Compound  Space group  System  Functional  Remark  Computed band gap [eV]  measured
ordered In0.5Al0.5N  R3m, #160  -  DFT (PBE)  -  0.79  In0.5Al0.5N (alloy, wurtzite, P63mc): optical gap = 2.56 eV (film, sputtered on sapphire, degenerate n-type 10^20-10^21 cm-3, Burstein-Moss shifted)
TeS2  C2, #5  -  HSE06@PBE  -  1.53  -
Bi4O4TeSe  Cmmm, #65  -  DFT (PBEsol)  doubtful: the gap is so narrow that the bands may be crossed or inverted  0.08  -
lanthanum scandium oxide LaScO3  P3m1, #156  -  HSE03  -  4.90  LaScO3 (Pnma): band gap = 6.0 eV (onset of optical conductivity)
wolframite-type WNiO4  -  -  HSE06 hybrid DFT  -  3.20  band gap = 2.97 eV (wolframite)
tin lead sulfide SnPbS2  -  (110) thin film, ~12 Å slab cut parallel to the {100} planes of the cubic parent structure  HSE06@PBE  -  1.57  -
Au  Fm-3m, #225  (001)-oriented surface, 6.2-Å-thick slab  r2SCAN meta-GGA  -  0.00  bulk Au (Fm-3m): band gap = 0 eV (a metal, no gap)
KNaTe  Pnma  (001) surface, 13.9 Å film  HSE06@PBE  -  2.54  -
InAs  -  (110) film, about 9 Å thick, with Sb for the outermost As  DFT (PBE)  -  0.64  -
Li2HfF6  P-31m  -  HSE06@PBE  -  10.25  -
gallium aluminum sulfide GaAlS3  C2/m, #12  (001)-oriented surface, 13.5-Å-thick slab  HSE06@PBE  -  2.65  -
alpha-quartz SiO2  P3221, #154  -  WC  -  5.65  band gap = 9.3 eV (quartz, single crystal, 298 K, indirect)
ordered Cd0.6Hg0.4S0.6Se0.4  R3m, #160  (11-20)-oriented surface, 8.6-Å-thick slab  PBE+D3(BJ)  -  1.22  -
intermetallic ScTaMnCo  P4mm, #99  (110)-oriented surface, 10.8-Å-thick slab  DFT (PBE)  doubtful  0.00  -
AgAl  P2/m  (100) surface, 8.6 Å film  PBEsol+D3(BJ)  -  0.00  -
zirconium oxide ZrO2  Pca21, #29  (100)-oriented surface, 10.6-Å-thick slab  PBE0@PBE  -  6.38  bulk ZrO2 (phase not stated): band gap = 5.8 eV
aluminum indium gallium arsenide AlInGaAs3  P1, #1  -  DFT (PBEsol)  -  0.60  -
ordered Mg0.5Cd0.5Te0.5Se0.5  I212121, #24  -  HSE06 hybrid DFT  -  2.18  -
lead tin oxide PbSnO2  Imma, #74  -  HSE06@PBE  -  1.58  -
zinc-blende SnC  -  (110)-oriented surface, 3.6 Å film with H-terminated surfaces  HSE06@PBE  -  3.86  -
Ti  Fm-3m, #225  (001)-oriented surface, 8.2-Å-thick slab  PW91  -  0.00  bulk Ti (P63/mmc): band gap = 0 eV (a metal, no gap)
hafnium zirconium nitride HfZr2N3  P21/m, #11  (100)-oriented surface, 16.8-Å-thick slab  DFT (PBE)  -  0.00  -
HgBe3S2Se2  R3m, #160  -  DFT (PBE)  -  0.57  -
lanthanum yttrium oxide LaY3O6  P3m1, #156  (11-20)-oriented surface, 5.6-Å-thick slab  DFT (PBEsol)  -  2.66  -